Calculated properties

Compound; Symmetry; Case; Functional; Atomic volume [Å³ per atom]; measured
HfNb2TaC4; P2/m; -; TM; 11.3; -
BaCa; R-3m, rhombohedral; -; MACE-MPA-0 (machine-learned potential); 52.3; -
In3AlP2Sb2; P3m1; -; MACE-MPA-0 (machine-learned potential); 29.6; -
Sn3Si3Ge2; Cm, monoclinic; -; PET-MAD-S 1.6 (machine-learned potential); 26.2; -
Ga3AlAs4; Amm2, orthorhombic; -; PBEsol; 22.7; -
delafossite YCuO2; R-3m, rhombohedral; +1.6% isotropic strain within the (0001) plane; PBEsol; 15.4; -
Pd5Sn7; I4mm, tetragonal; -3% [100] uniaxial strain; HSE06; 20.8; -
SrZnSi; P6_3/mmc, hexagonal; -; HSE06; 24.1; -
L12 FePd3; Pm-3m; -; r2SCAN+rVV10; 14.3; -
Y4Al3N7; R3m; -; HISS; 11.7; -
TiHfNbC3; Imm2; -; vdW-DF-C09; 11.2; -
PdZn5; P-62m; -; r2SCAN+D3(BJ)-ATM; 13.8; -
PtAg8; I4/mmm, tetragonal; -; r2SCAN+rVV10; 16.6; -
BaRhCu2; R3m, rhombohedral; -; PBEsol; 21.1; -
LiAuH2; R-3m, rhombohedral; -; optB88-vdW; 10.7; -
ZrTe2; R-3m; -1.2% uniaxial strain along [11-20]; HSE06+D3(BJ); 28.8; -
La3Ag2Al; P-3m1, trigonal; -; PBEsol; 26.5; -
HfSi3CGe3; Pmm2, orthorhombic; -; HSEsol; 19.2; -
TiMoN; P31m, trigonal; -; r2SCAN; 12.0; -
Nb2TaMo; Pmmm; -; vdW-DF2; 18.5; -
zincblende indium phosphide; -; -; PBEsol; 25.4; volume = 25.03 Å³/atom (diffraction)
Ba3PtAu2As3; R32, rhombohedral; -; HSE12; 27.0; -
KNO2; Imm2; -; SevenNet-0 (machine-learned potential); 19.6; KNO2 (Cm): volume = 18.41 Å³/atom (diffraction)
TaPt2SSe5; P3m1; +0.8% biaxial strain in the (0001) plane; rVV10; 22.3; -
CaIrRuGe2; I-4m2, tetragonal; -; PBEsol; 17.7; -
BaMgAg2Al; I-4m2, tetragonal; -; AM05; 24.3; -
La2CoRh2Ni; C2/m, monoclinic; -0.8% [010] uniaxial strain; PBEsol; 16.8; -
MnRhTe; F-43m; -; r2SCAN; 19.3; -
wurtzite zinc telluride; -; -; vdW-DF3-opt1; 28.2; volume = 27.59 Å³/atom (diffraction)
YAsV2O8; I-4m2, tetragonal; -; r2SCAN; 12.7; -
CdHg4Se4Te; I-4m2, tetragonal; -; PBEsol; 29.8; -
Ba5SrO2S4; C2/m, monoclinic; -; SevenNet-0 (machine-learned potential); 28.5; -